Formula, Symmetry, Case, Functional, Remark, Result, experiment
Na2CdZnF6, Fm-3m, -, DFT (r2SCAN), -, computed band gap 3.40 eV, -
rutile germanium(IV) oxide, -, +1% uniaxial strain parallel to [100], PBE0@PBE, -, computed band gap 4.16 eV, "unstrained GeO2 (rutile, P42/mnm): band gap 4.68 eV (10 K, optical absorption)"
ZnSb2, "P-3m1, trigonal", -, TM, -, density of states within about 0.2 eV of the Fermi level 0.417 states/eV per atom; mean Fermi velocity 8.867 10⁵ m/s, -
Ti5Hf, "Amm2, orthorhombic", -, PET-OMat-S (machine-learned potential), -, formation energy 0.03 eV per atom, -
CaCoGe, "Pnma, orthorhombic", at p = 6 GPa, HISS, -, bulk modulus 119 GPa, -
Mg5AgIn, "P4/mmm, tetragonal", -, vdW-DF-C09, -, density of states within about 0.2 eV of the Fermi level 0.323 states/eV per atom, -
VCoGe2, "P4/nmm, tetragonal", -, DFT (LDA), -, density of states within about 0.2 eV of the Fermi level 0.742 states/eV per atom, -
Mo3Co3Ni2, "Pmm2, orthorhombic", -, DFT-PBEsol, -, bulk modulus 247 GPa, -
AgAlSe2O8, "C2/m, monoclinic", -, hybrid DFT (HSE06), -, electron effective mass 0.46 electron masses, -
ZrIrSi, "P-62m, hexagonal", -, hybrid DFT (HSE06), -, volume 16.4 Å³ per atom, -
Mo7Ni, "Im-3m, cubic", fixed Ta7Ni cell, DFT-PBEsol, -, mean distance to the nearest neighbour 2.791 Å; mean distance from the Mo site to its 8 nearest neighbours 2.791 Å, -
NiW, "Pm-3m, cubic", -, DFT-PBEsol, -, formation energy 0.32 eV per atom, -
PbSn2ZnTe4, "P4mm, tetragonal", at p = 6 GPa, hybrid DFT (HSE06), -, computed band gap 0.00 eV, -
Mg3ZnO4, Cmmm, on the lattice of Mg3MnO4, DFT-PBEsol, doubtful, hole mass (harmonic mean over directions) 6.894 m_e, -
4Hc-tantalum(IV) selenide, -, under biaxial strain of +0.5% in the (0001) plane, rev-vdW-DF2, -, "density of states within about 0.4 eV of the Fermi level 0.681 states/eV per atom; energy relative to the unstrained cell 0.719 meV/atom; mean in-plane stress, positive in tension 0.990 GPa", -
Pd5Mg, "C2/m, monoclinic", -, PET-OMat-S (machine-learned potential), -, lowest optical phonon at the zone centre (negative if imaginary) 91.95 cm⁻¹, -
CuV2Si2, "P4/mbm, tetragonal", -, DFT-PBEsol, -, computed band gap 0.00 eV, -
UCo2Si2, P4/nmm, -, DFT-PBEsol, -, reflectance at 589 nm 59.12 %; refractive index at 589 nm 2.840; extinction coefficient at 589 nm 3.611; refractive index at 193 nm 2.295; extinction coefficient at 193 nm 1.947; lowest optical phonon at the zone centre (negative if imaginary) 60.27 cm⁻¹, -
K3BSb2, C2/c, -, rSCAN, -, electron effective mass 0.71 electron masses, -
ScBi2Sb, "Cmc2_1, orthorhombic", -, DFT (r2SCAN), -, density 8.754 g/cm³; mean distance to the nearest neighbour 3.052 Å; lattice constant a 4.130 Å; lattice constant b 10.59 Å; lattice constant c 10.14 Å; mean distance from the Sc site to its 9 nearest neighbours 3.131 Å, -
Cu2InGaS4, "I-42m, tetragonal", at p = 4.5 GPa, hybrid DFT (HSE06), -, lattice constant a 5.344 Å; lattice constant c 10.64 Å; density 4.807 g/cm³; mean distance to the nearest neighbour 2.287 Å; shortest distance from Cu to its first shell of neighbours 2.275 Å; longest distance from Cu to its first shell of neighbours 2.275 Å, -
ilmenite-type MgSnO3, R-3, -, DFT-PBEsol, -, shear modulus (Hill average) 78.69 GPa; Young's modulus (Hill average) 201.4 GPa; elastic constant C11 288.9 GPa; elastic constant C12 124.2 GPa; elastic constant C13 83.66 GPa, -
SeTe, "C2/m, monoclinic", under biaxial strain of -2% in the (001) plane, optPBE-vdW, -, volume 31.6 Å³ per atom, -
InPtSi, "Pnma, orthorhombic", -, MS2, doubtful: it includes the strain energy of another functional's geometry, formation energy -0.23 eV per atom, -
Zr3CrAl2C2, P3m1, on the lattice of Ta3CrAl2C2, PBEsol+DMFT, -, largest lasting moment of a d shell in the paramagnet 0.382 μB; largest instantaneous moment of a d shell 1.958 μB; mass enhancement of the quasiparticles 1.151, -
Cu2CdGeSe3Te, "Cm, monoclinic", -, PET-MAD-S 1.6 (machine-learned potential), -, formation energy -0.36 eV per atom, -
Nb2Ti3V4, "P-3m1, trigonal", "+2% biaxial strain parallel to (0001), zero out-of-plane strain", hybrid DFT (HSE06), -, "density of states within about 0.2 eV of the Fermi level 0.634 states/eV per atom; energy relative to the unstrained cell 13.08 meV/atom; mean in-plane stress, positive in tension 6.564 GPa", -
Li2CdGeTe4, "I-42m, tetragonal", -, DFT-PBEsol, -, computed smallest direct gap 0.750 eV, -
LiIrF6, "R-3m, rhombohedral", -, DFT-PBEsol, -, magnetic moment 0.25 μB per atom, -
GaIn4AsSb4, R3m, -, PET-OMat-S (machine-learned potential), -, formation energy -0.10 eV per atom, -
Pt10AlGaAs2, "I4/mmm, tetragonal", -, SevenNet-l3i5 (machine-learned potential), without LO-TO splitting, highest zone-center phonon 237 cm⁻¹, -
NbRhPtPd, P4mm, on the lattice of CrRhPtPd, hybrid DFT (HSE06), -, computed band gap 0.00 eV, -